Computed values

Q: What does HSE06 hybrid DFT give for Fr3Cu2AgSb2 (C2/m)?
A: The density is 6.202 g/cm³, the mean distance to the nearest neighbour is 3.084 Å, the lattice constant a is 11.77 Å, the lattice constant b is 6.882 Å, the lattice constant c is 8.402 Å and the β of the conventional cell is 115.4 °.

Experiment gives SiN (phase not stated) a density of 3.17 g/cm³ (silicocyanogen, (Si2N2)x).
Task: estimate the HSE06 hybrid DFT result for SiN (Pnnm).
Answer: density 2.812 g/cm³, mean distance to the nearest neighbour 1.736 Å, lattice constant a 4.785 Å, lattice constant b 7.215 Å, lattice constant c 2.880 Å and mean distance from Si to its 4 nearest neighbours 1.893 Å

Q: What does r2SCAN meta-GGA give for Zr5TiBSb2 (Amm2)?
A: The density is 6.998 g/cm³, the mean distance to the nearest neighbour is 2.714 Å, the lattice constant a is 3.753 Å, the lattice constant b is 12.88 Å, the lattice constant c is 7.443 Å and the mean distance from Ti to its 2 nearest neighbours is 2.431 Å.

Q: What does HSE06 hybrid DFT give for MgHgZn2Te4 (I-42m)?
A: The density is 5.680 g/cm³, the mean distance to the nearest neighbour is 2.710 Å, the lattice constant a is 6.296 Å, the lattice constant c is 12.77 Å and the mean distance from Te to its 4 nearest neighbours is 2.741 Å.

Task: estimate the HSE06 hybrid DFT result for MgHgZn2Te2Se2 (P1).
Answer: density 5.625 g/cm³, mean distance to the nearest neighbour 2.568 Å, lattice constant a 6.120 Å, lattice constant b 6.128 Å, lattice constant c 7.408 Å and mean distance from Te to its 4 nearest neighbours 2.728 Å

Task: estimate the r2SCAN meta-GGA result for Re2WNi12 (I4/m).
Answer: density 12.44 g/cm³, mean distance to the nearest neighbour 2.491 Å, lattice constant a 5.639 Å, lattice constant c 10.59 Å, mean distance from Re to its 12 nearest neighbours 2.506 Å and mean distance from W to its 12 nearest neighbours 2.520 Å

Q: What does r2SCAN meta-GGA give for VCu3Ru5 (Imm2)?
A: The density is 10.70 g/cm³, the mean distance to the nearest neighbour is 2.591 Å, the lattice constant a is 3.623 Å, the lattice constant b is 8.134 Å, the lattice constant c is 7.864 Å and the mean distance from Ru to its 12 nearest neighbours is 2.631 Å.

Task: estimate the HSE06 hybrid DFT result for BaCaAg2SeTeF2 (Imm2).
Answer: density 5.993 g/cm³, mean distance to the nearest neighbour 2.619 Å, lattice constant a 6.055 Å, lattice constant b 6.139 Å, lattice constant c 19.01 Å and mean distance from Ba to its 4 nearest neighbours 2.712 Å

Task: estimate the HSE06 hybrid DFT result for CsRbMgCrH6 (P3m1).
Answer: density 2.943 g/cm³, mean distance to the nearest neighbour 2.065 Å, lattice constant a 6.244 Å, lattice constant c 5.025 Å, mean distance from Cs to its 18 nearest neighbours 3.435 Å and mean distance from Rb to its 18 nearest neighbours 3.442 Å

Task: estimate the r2SCAN meta-GGA result for V4AgAuS8 (Cm).
Answer: density 4.746 g/cm³, mean distance to the nearest neighbour 2.325 Å, lattice constant a 6.415 Å, lattice constant b 15.06 Å, lattice constant c 6.397 Å and β of the conventional cell 120.0 °

Measurements on Ni2B (CuAl2 type, I4/mcm) find a density of 7.9 g/cm³.
Q: What does r2SCAN meta-GGA give for Ni2B (I4/mmm)?
A: The density is 7.622 g/cm³, the mean distance to the nearest neighbour is 2.086 Å and the mean distance from Ni to its 3 nearest neighbours is 2.086 Å.

In experiments on Ca2Mn3O8 (C2/m), a = 11.008, b = 5.84, c = 4.937 Å (4 K, neutron powder diffraction, on the paper's own axes).
Task: estimate the HSE06 hybrid DFT result for Ca2Mn3O8 (C2/m) (remark: not the ground state).
Answer: density 4.169 g/cm³, mean distance to the nearest neighbour 1.931 Å, lattice constant a 11.02 Å, lattice constant b 5.812 Å, lattice constant c 4.925 Å and β of the conventional cell 109.6 °

Task: estimate the r2SCAN meta-GGA result for Zr5C4N (Immm).
Answer: density 6.674 g/cm³, mean distance to the nearest neighbour 2.326 Å, lattice constant a 3.319 Å, lattice constant b 4.682 Å, lattice constant c 16.59 Å and mean distance from Zr to its 6 nearest neighbours 2.345 Å

Task: estimate the DFT (PBEsol) result for PdFePt5 (Cm).
Answer: density 18.55 g/cm³, mean distance to the nearest neighbour 2.694 Å, lattice constant a 9.094 Å, lattice constant b 2.742 Å, lattice constant c 8.208 Å and β of the conventional cell 95.54 °

Q: What does HSE06 hybrid DFT give for K4InBr2Cl3 (C2/m)?
A: The density is 2.599 g/cm³, the mean distance to the nearest neighbour is 3.190 Å, the lattice constant a is 14.52 Å, the lattice constant b is 6.507 Å, the lattice constant c is 10.26 Å and the β of the conventional cell is 134.9 °.

Q: What does r2SCAN meta-GGA give for Ag3TeSe2SF (Cm)?
A: The density is 5.375 g/cm³, the mean distance to the nearest neighbour is 2.391 Å, the lattice constant a is 9.119 Å, the lattice constant b is 7.896 Å, the lattice constant c is 5.757 Å and the β of the conventional cell is 100.3 °.